## C14H12F12I2N2 in P-1, at 4 GPa
DFT (LDA) results
volume per atom: 9.1 Å³/atom
observed: C14H12F12I2N2 (P-1) at ambient pressure: volume 12.08 Å³/atom (90 K, diffraction)

## Ba2CaF6 in I4/mmm
DFT-PBEsol results
volume per atom: 16.7 Å³/atom

## half-Heusler AsIrZr
DFT-PBEsol results
volume per atom: 18.8 Å³/atom

## CdHg2S2Se in Cmc2_1
DFT-HSE06 results
volume per atom: 27.0 Å³/atom

## AlIn2Se2Te in Cm, (001) biaxial strain, ε = -2%
r2SCAN+D3(BJ) results
volume per atom: 29.2 Å³/atom

## In3MgSr2 in Cm
DFT-r2SCAN results
volume per atom: 30.1 Å³/atom

## Ag2CdGeSeTe3 in P1
PET-OMat-S (machine-learned potential) results
remark: doubtful: a label or description may not fit the structure that was computed
volume per atom: 31.7 Å³/atom

## Ta3PdPt2 in P4/mmm
DFT-HSE06 results
volume per atom: 16.0 Å³/atom

## Ga2GeRu2 in P-3m1
DFT-PBEsol results
volume per atom: 15.4 Å³/atom

## CdP2Sn in P-4m2
DFT-PBEsol results
volume per atom: 25.1 Å³/atom

## Au2Ga2Pd3 in C2/m, -1% axial strain in the [001] direction
DFT-r2SCAN results
remark: doubtful: the cells may differ in a second way, such as a distortion that only some of them made, so their differences needn't come from the stated change
volume per atom: 16.1 Å³/atom

## HfS8Se2Sn4 in C2/m
r2SCAN+D3(BJ) results
volume per atom: 23.7 Å³/atom